DFT results

Task: estimate the SevenNet-l3i5 (machine-learned potential) result for Ge3Si3N8 in P31c.
Answer: VRH shear modulus G 101.9 GPa, aggregate Young's modulus Y (VRH) 257.6 GPa, single-crystal elastic constant C11 316.1 GPa, single-crystal elastic constant C12 121.1 GPa, single-crystal elastic constant C13 102.3 GPa and single-crystal elastic constant C33 353.9 GPa

Q: What does r2SCAN meta-GGA give for the Va_Na[0] defect (site 2 of 2) in sodium tantalum niobium oxide Na2TaNbO6 in C2, #5 (30-atom cell)?
A: The total spin magnetic moment of the cell is 1 Bohr magnetons and the maximum spin magnetic moment on a single atom is 0.159 Bohr magnetons.

Q: What does MACE-MPA-0 (machine-learned potential) give for the Va_Si[0] defect (site 2 of 4) in PbGeSi4 in P3m1, #156 (24-atom cell, from the pure elements)?
A: The formation energy E_f is -0.3 eV.

Experimentally, Mg0.5Zn0.5O (alloy, P63mc) has a band gap of 4.5 eV (film).
Q: What does r2SCANh give for the N_O defect in ordered Mg0.5Zn0.5O in R-3m, #166 (1 in 14)?
A: The theoretical maximum bandgap in the neighbourhood of the Fermi energy is 3.082 eV, the theoretical ε(lowest unoccupied) − ε(highest occupied) is 0.000 eV, the total spin magnetic moment of the cell is 1 Bohr magnetons and the maximum spin magnetic moment on a single atom is 0.454 Bohr magnetons.